Formula & Space group & Case & Functional & Remark & Theoretical E_g [eV] & measured \\
\hline
IrRhZnSn & F-43m & (110)-oriented surface, 11.0 Å film & HSEsol & - & 0.00 & - \\
Ti4Ir2Ru & P-1 & - & PBEsol & - & 0.00 & - \\
ZrNiSi & P63mc & (11-20)-oriented surface, 4.0 Å film & LDA & - & 0.00 & - \\
Ba3Al4 & Immm & - & PBEsol & - & 0.00 & - \\
bismuth oxysulfide (Bi2O2S) & Pnnm & (100)-oriented surface, 7.6 Å film & SOGGA & - & 1.70 & - \\
PtPd2Te6 & R-3 & (10-11)-oriented surface, 11.3 Å film & HISS & - & 0.00 & - \\
SrSiF & C2/m & - & r2SCAN & - & 0.51 & - \\
CuCo2As2O8 & P-1 & (001) surface, 18.7 Å film & HISS & - & 4.01 & - \\
Li2AlBSe4 & C2 & - & PBEsol & doubtful: it relaxed to a cell whose proportions differ from the given one's by over 8% & 2.44 & - \\
MnP-type zirconium monotelluride & - & (110)-oriented surface, 5.0 Å film & PBEsol & - & 0.00 & - \\
BaBi2O4 & R-3m & - & TASK & - & 3.65 & - \\
Mg3Au2In & P4/mmm & (101) surface, 9.5 Å film & r2SCAN & - & 0.00 & - \\
Li5CuO4 & P-1 & - & r2SCAN+D3(BJ) & - & 1.36 & - \\
iron disilicide (FeSi2) & P42/mnm & - & TPSSh & - & 0.90 & FeSi2 (orthorhombic β, Cmce): band gap 0.85 eV (298 K, direct) \\
Ca2AlBiO6 & P21/c & - & TM & - & 2.19 & - \\
Mg6SSe5 & C2/m & (010) surface, 11.5 Å film & PBEsol & - & 1.21 & - \\
Na6CrFeSi2C2O14 & Pm & - & r2SCAN+rVV10 & not the ground state & 1.40 & - \\
ullmannite-type IrSbS & - & (001)-oriented surface, 9.0 Å film & HSE06 & - & 0.81 & - \\
La6AlTe2 & P-62m & (10-10)-oriented surface, 14.9 Å film & HISS & - & 0.00 & - \\
Ti2S2SeTe & Pm & - & vdW-DF & - & 0.00 & - \\
HgIn2PbCl4 & C2/m & (010)-oriented surface, 4.3 Å film & r2SCAN & - & 3.09 & - \\
MgTi4InN2 & P-6m2 & (11-20)-oriented surface, 7.6 Å film & HISS & - & 0.00 & - \\
MgSnBr6 & R-3 & - & HSE06 & - & 2.22 & - \\
Ba3PdPt2Mn3Ga3 & Cm & - & PBEsol+DMFT & - & 0.00 & - \\
Mg4Au2In & R-3m & (10-11)-oriented surface, 11.9 Å film & HISS & - & 0.00 & - \\
Rh3ReAs4 & Pm & - & HSE06 & - & 0.00 & - \\
Nb3Ru & - & (010)-oriented slab, about 9 Å thick ({110} on the underlying cubic axes), with Ta for the outermost Nb & SG4 & - & 0.00 & - \\
ScS & P63/mmc & - & HSE06 & - & 0.00 & ScS (Fm-3m): band gap 0 eV (metallic, no gap) \\
Mg6AuBi2 & P-62m & (10-10)-oriented surface, 6.6 Å film & HSE06 & - & 0.00 & - \\
Y4PdAg2Ga & R-3m & (10-10)-oriented surface, 5.8 Å film & HISS & - & 0.00 & - \\
ScZr2Co & Pnma & (100)-oriented surface, 15.4 Å film & PBEsol & - & 0.00 & - \\
α-zirconium monosilicide & Pnma & (110)-oriented surface, 5.0 Å film & HSE06 & - & 0.00 & bulk ZrSi (B27, Pnma): band gap 0 eV (metallic, no gap) \\